SevenNet-l3i5+D3(BJ) (machine-learned potential) run on Ga2SeS (P3m1), +2% uniaxial strain along [1-100] finished: cell volume per atom = 23 Å³ per atom
PBE+U run on CuTlSe2 (I-42d) finished: cell volume per atom = 27 Å³ per atom; vs expt.: volume 24.81 Å³/atom (diffraction)
DFT-PBEsol run on ordered AlP0.5Sb0.5 (R3m) finished: cell volume per atom = 25 Å³ per atom
PBE+U run on FeCoGeO4 (Pnma) finished: cell volume per atom = 12 Å³ per atom
TPSS run on KMgYN2 (P-4m2), at 1 GPa finished: cell volume per atom = 21 Å³ per atom
DFT-PBEsol run on PbSrTi2O6 (Fm-3m) finished: cell volume per atom = 12 Å³ per atom
DFT-PBE run on NaCl-type scandium monosulphide finished: cell volume per atom = 18 Å³ per atom; vs expt.: volume 17.23 Å³/atom (diffraction)
PET-OMAD-S (machine-learned potential) run on Li2InSn (Fm-3m), at 6 GPa finished: cell volume per atom = 17 Å³ per atom